Computed values

MgCdSSe [R3m]
functional: DFT (PBE)
theoretical density: 3.896 g/cm^3
mean NN distance: 2.520 Å
average distance from Cd to its 4 nearest neighbors: 2.606 Å

In5GaAs2P4 [P1]
functional: DFT (PBEsol)
theoretical density: 5.021 g/cm^3
mean NN distance: 2.483 Å
a-axis length: 6.801 Å
lattice parameter b: 7.174 Å
lattice parameter c: 7.175 Å
average distance from Ga to its 4 nearest neighbors: 2.398 Å

InI3O9 [P63]
functional: DFT (PBE)
theoretical density: 4.759 g/cm^3
mean NN distance: 1.858 Å
a-axis length: 9.669 Å
lattice parameter c: 5.513 Å
average distance from In to its 6 nearest neighbors: 2.186 Å
experiment: a = 9.541, c = 5.266 Å (293 K, diffraction)

ordered Mg$_{0.75}$Zn$_{0.25}$S [P$\bar{4}$3m]
functional: DFT (PBE)
theoretical density: 2.479 g/cm^3
mean NN distance: 2.411 Å
a-axis length: 5.631 Å
average distance from Zn to its 4 nearest neighbors: 2.383 Å
average distance from Mg to its 4 nearest neighbors: 2.457 Å

Li$_2$CuAgGa$_4$S$_8$ [Amm2]
functional: DFT (PBEsol)
theoretical density: 3.779 g/cm^3
mean NN distance: 2.321 Å
a-axis length: 7.466 Å
lattice parameter b: 7.457 Å
lattice parameter c: 11.38 Å
average distance from Cu to its 4 nearest neighbors: 2.303 Å

ordered In$_{0.25}$Ga$_{0.75}$P$_{0.5}$Sb$_{0.5}$ [Fmm2]
functional: DFT (PBEsol)
theoretical density: 5.144 g/cm^3
mean NN distance: 2.480 Å
a-axis length: 8.273 Å
lattice parameter b: 8.334 Å
lattice parameter c: 11.79 Å
average distance from Ga to its 4 nearest neighbors: 2.513 Å

ordered In$_{0.75}$Al$_{0.125}$Ga$_{0.125}$As$_{0.5}$Sb$_{0.5}$ [Pm]
functional: DFT (PBE)
theoretical density: 5.238 g/cm^3
mean NN distance: 2.667 Å
a-axis length: 7.698 Å
lattice parameter b: 4.455 Å
lattice parameter c: 14.77 Å
lattice angle β of the conventional cell: 100.1 degrees

ZrP$_2$ [Pnma]
functional: DFT (PBEsol)
theoretical density: 5.216 g/cm^3
mean NN distance: 2.580 Å
a-axis length: 6.425 Å
lattice parameter b: 3.478 Å
lattice parameter c: 8.728 Å
average distance from P to its 7 nearest neighbors: 2.658 Å
experiment: density = 5.098 g/cm³ (X-ray), a = 6.505, b = 3.517, c = 8.757 Å (diffraction, on the paper's own axes)

ordered LuGa$_{0.5}$Al$_{0.5}$O$_3$ [C2/m]
functional: DFT (PBE)
theoretical density: 8.054 g/cm^3
mean NN distance: 1.988 Å
a-axis length: 11.49 Å
lattice parameter b: 3.200 Å
lattice parameter c: 6.096 Å
lattice angle β of the conventional cell: 93.14 degrees

Bi4Sb4S6Te3Se3 [Pm]
functional: PBE+D3(BJ)
theoretical density: 6.511 g/cm^3
mean NN distance: 2.802 Å
a-axis length: 7.041 Å
lattice parameter b: 4.074 Å
lattice parameter c: 19.13 Å
lattice angle β of the conventional cell: 97.12 degrees

BaPbCaWO$_6$ [I$\bar{4}$]
functional: r2SCAN meta-GGA
theoretical density: 7.631 g/cm^3
mean NN distance: 2.115 Å
a-axis length: 5.852 Å
lattice parameter c: 8.444 Å
average distance from Ba to its 12 nearest neighbors: 2.966 Å
average distance from Pb to its 12 nearest neighbors: 2.958 Å

Cu2InGaSe4 [I-42m]
functional: DFT (PBEsol)
theoretical density: 5.731 g/cm^3
mean NN distance: 2.421 Å
a-axis length: 5.684 Å
lattice parameter c: 11.25 Å
average distance from In to its 4 nearest neighbors: 2.617 Å
average distance from Ga to its 4 nearest neighbors: 2.441 Å